According to DFT-LDA, Fe3AlC (space group Pm-3m) (in the Ti3AlC lattice) has a mean density of states in a window of roughly ±0.2 eV centred on E_F of 1.098 states/eV per atom, a spin polarization near the Fermi level of -56.22 % and a maximum local spin moment of 2.023 Bohr magnetons.
At the MACE-MPA-0 (machine-learned potential) level, CaAl2Si2O8 (space group P-3c1) shows a volume per atom of 13.3 Å3/atom. Experimentally, CaAl2Si2O8 (P-1) has a volume of 12.85 Å³/atom (diffraction).
According to PET-OMAD-S (machine-learned potential), CdPbSeTe (space group P3m1) has an elastic modulus C11 of 39.62 GPa, an elastic modulus C12 of 30.96 GPa, an elastic modulus C13 of 33.71 GPa, an elastic modulus C33 of 39.89 GPa and an elastic modulus C44 of 0.06 GPa.
At the GW (G0W0@LDA) level, rock-salt LiCl (space group Fm-3m) (-1% biaxial strain in the (001) plane) shows a computed minimum vertical band gap of 9.240 eV. When unstrained LiCl (rock-salt, Fm-3m) is measured, the band gap is 9.5 eV (approximate).
At the MACE-MPA-0+D3(BJ) (machine-learned potential) level, YScHf2O7 (space group C2) shows a volume per atom of 15.2 Å3/atom.
At the DFT (PBE) level, WCrN2 (space group P3m1) shows a net spin moment of 0.43 Bohr magnetons per atom.
According to DFT (PBEsol), cubic VO (under biaxial strain of -1.5% in the (110) plane) has a mean density of states in a window of roughly ±0.4 eV centred on E_F of 0.641 states/eV per atom, a maximum local spin moment of 1.769 Bohr magnetons, a strain-induced change in total energy of 1.964 meV/atom and an average in-plane stress (σ_xx + σ_yy)/2 (tensile > 0) of -2.481 GPa.
At the GFN1-xTB (tight binding) level, Ga3AlP4 (space group Amm2) (+1.5% biaxial strain in the (001) plane) shows a volume per atom of 22.5 Å3/atom.
At the DFT (PBE) level, YAlN2 (space group P3m1) shows a volume per atom of 14.5 Å3/atom.
At the PBE+D3(BJ) level, NbMo3S8 (space group P-6m2) shows a volume per atom of 17.6 Å3/atom.
According to PET-OMAD-S (machine-learned potential), Ti2GeSi3 (space group P2/c) (+1% biaxial strain in the (001) plane) has a volume per atom of 14.4 Å3/atom.
According to PET-OMAD-S (machine-learned potential), MgAl7 (space group R-3m) has a volume per atom of 16.8 Å3/atom.